formula  space group  method  remark  result  lab value
Ag2Au3Ge (silver gold germanide)  P2_1/m  r2SCAN  -  real dielectric function ε1(633 nm) -11; imaginary part of the relative permittivity at 633 nm 28  -
VCo4Zn3  I4/mmm  r2SCAN  -  mean atoms-in-molecules (AIM) charge on V 1.02 e; mean atoms-in-molecules (AIM) charge on Co -0.32 e; mean atoms-in-molecules (AIM) charge on Zn 0.08 e  -
In2GeSe  I-42d  r2SCAN+rVV10  -  E_f -0.31 eV/atom  -
intermetallic Pd2TiSn  I4/mmm  r2SCAN  -  mean atomic volume 16.5 Å³/atom  -
Ru2O2F3  C2/c  r2SCAN  -  number of electrons in occupied 4d states per Ru atom 6.0; barycentre of the filled part of the Ru 4d band referenced to the valence band edge Ev -3.58 eV; number of electrons in occupied 2p states per O atom 4.7; barycentre of the filled part of the O 2p band referenced to the valence band edge Ev -5.81 eV; number of electrons in occupied 2p states per F atom 5.5; barycentre of the filled part of the F 2p band referenced to the valence band edge Ev -5.68 eV  -
ZrNbO4 (zirconium niobium oxide)  Cmmm  r2SCAN shifted to the HSE06 gap  -  n∞ 2.86; high-frequency relative permittivity 8.18; 589 nm refractive index 2.04; optical birefringence (λ → ∞) 1.048; optical birefringence at 589 nm 2.631; direct absorption onset at α = 1 μm⁻¹ 1.59 eV  -
intermetallic SrMg2RhGa  P4/mmm  r2SCAN  -  incompressibility 57 GPa  -
UPd2Si2 (uranium palladium silicide)  I4/mmm  r2SCAN  -  interband ε2 at 0.5 eV 77; interband ε2 at 0.75 eV 46; interband ε2 at 1 eV 32; interband ε2 at 1.25 eV 24; interband ε2 at 1.5 eV 21; interband ε2 at 2 eV 16  -
intermetallic Ta2RuRh  C2/m  r2SCAN  -  L* 80; a* coordinate in CIELAB color space 0.00; CIELAB b* (+ yellow, − blue) 1; metric chroma C*ab 1  -
Ni5SiSb  P4/mmm  r2SCAN  -  incompressibility 179 GPa  -
ordered Mg0.5Hg0.25Cd0.25Se  I-42m  r2SCAN+rVV10  -  average Bader volume per Mg atom 6.8 Å3; average Bader volume per Hg atom 27.0 Å3; average Bader volume per Cd atom 22.0 Å3; average Bader volume per Se atom 39.0 Å3  -
intermetallic HfRhPdPt  Pmmm  r2SCAN  -  interband ε2 at 3 eV 27; interband ε2 at 5 eV 10  -
NiPtS4 (nickel platinum sulfide)  C2/m  r2SCAN+rVV10  -  mean atoms-in-molecules (AIM) charge on Ni 0.74 e; mean atoms-in-molecules (AIM) charge on Pt 0.52 e; mean atoms-in-molecules (AIM) charge on S -0.32 e  -
intermetallic Mg2Co2Ga  P4/mbm  r2SCAN  -  ρ × λ (worst axis) 660 ×10⁻¹⁶ Ω m²  -
intermetallic Zr3MoCo8  R3m  r2SCAN  -  E_f -0.13 eV/atom  -
NiRhSi (nickel rhodium silicide)  Pnma  r2SCAN  -  mean atoms-in-molecules (AIM) charge on Ni -0.28 e; mean atoms-in-molecules (AIM) charge on Rh -0.45 e; mean atoms-in-molecules (AIM) charge on Si 0.73 e  -
Cu9S8 (copper sulfide)  Fm-3m  r2SCAN  -  PDOS(EF) of copper 3d orbitals per eV per atom of Cu 0.74; PDOS(EF) of sulfur 3p orbitals per eV per atom of S 1.16  -
RbIn(PO4)(OH)  P4_32_12  r2SCAN  -  mean atomic volume 13.9 Å³/atom  volume = 13.72 Å³/atom (diffraction)
intermetallic Ba4ZnIn2  I4/mmm  r2SCAN  -  number of electrons in occupied 5p states per In atom 3.1; band center ε_5p − EF of occupied In states -0.79 eV  -
Pd3Au2Bi  Cmmm  r2SCAN  -  L* 82; a* coordinate in CIELAB color space -3; CIELAB b* (+ yellow, − blue) 1; metric chroma C*ab 3  -
IrB2 (iridium boride)  Pmmn  r2SCAN  metallic, and in good metals electrons carry most of the heat  bulk/shear modulus ratio 2.76; longitudinal speed of sound 5.89 km/s; shear-wave speed cs 2.91 km/s; average speed of sound 3.26 km/s; Debye temperature TD 459 K; lower limit of lattice thermal conductivity 1.4 W/(m·K)  -
intermetallic MnAg2Au  I4/mmm  r2SCAN  -  plasma energy 4.80 eV; vF,rms 7.01 ×10⁵ m/s; figure of merit ρ0λ 16.0 ×10⁻¹⁶ Ω m²; lowest plasma frequency ωp 4.67 eV; maximum plasma frequency 5.05 eV; product of resistivity and electron mean free path along the most favourable axis 14.4 ×10⁻¹⁶ Ω m²  -
GaPO4  Cc  r2SCAN  -  46 component of the elastic stiffness tensor in Voigt notation 1.5 GPa  -
La2YMg3Ir2Pt  Amm2  r2SCAN  -  interband ε2 at 3 eV 13; interband ε2 at 5 eV 7.4  -